Computed values

DFT-LDA run on BiInO2Te (I4mm), on the lattice of BiInO2Se finished: D(E) averaged from about 0.2 eV below to about 0.2 eV above EF = 0.178 states/eV per atom
GGA-PBEsol run on Mn3SnC (Pm-3m) finished: D(E) averaged from about 0.2 eV below to about 0.2 eV above EF = 0.744 states/eV per atom, spin polarization near EF = -39.62 %, maximum atom-resolved spin moment = 1.035 Bohr magnetons; vs experiment: ordered moment 2.3 μB (cubic antiperovskite, for Mn, 6 K, neutron powder diffraction)
GGA-PBE run on Sc2Hf5ZrN2 (Amm2), -2.25% biaxial strain in the (100) plane, other dimensions held finished: D(E) averaged from about 0.2 eV below to about 0.2 eV above EF = 0.637 states/eV per atom, strain energy per atom = 18.95 meV per atom, mean in-plane stress σ∥ (positive = tensile) = -7.649 GPa
GGA-PBE run on Ni2CuAl3 (P4mm), +1.6% uniaxial strain along [001] finished: D(E) averaged from about 0.2 eV below to about 0.2 eV above EF = 0.349 states/eV per atom